{"compound": "Co3PdSiGe3", "space_group": "Cm", "system": "ε_biax = -1.6% in the (100) plane", "method": "HSE06", "computed band gap [eV]": 0.0}
{"compound": "CdPb6STe6", "space_group": "R3m", "method": "PET-MAD-S 1.6 (machine-learned potential)", "shear modulus (Hill average) [GPa]": 18.55, "Young's modulus (Hill average) [GPa]": 48.52, "elastic constant C11 [GPa]": 62.87, "elastic constant C12 [GPa]": 30.33, "elastic constant C13 [GPa]": 32.71, "elastic constant C33 [GPa]": 61.22}
{"compound": "hexagonal WO3", "space_group": "P6/mmm", "method": "r2SCAN", "computed band gap [eV]": 0.9, "experiment": "WO3 (P6/mmm): band gap = 2.81 eV (nanostructure, UV-vis diffuse reflectance)"}
{"compound": "NbTiSr2O6", "space_group": "C2/m", "method": "PBEsol", "volume [Å³/atom]": 12}